First-principles data

| crystal | case | method | volume per atom [Å³/atom] | experiment |
|---|---|---|---|---|
| cuprite (Cu2O) | +1.2% biaxial strain in the (001) plane | PBEsol+D3(BJ) | 12 | unstrained Cu2O (Pn-3m): volume = 12.97 Å³/atom (diffraction) |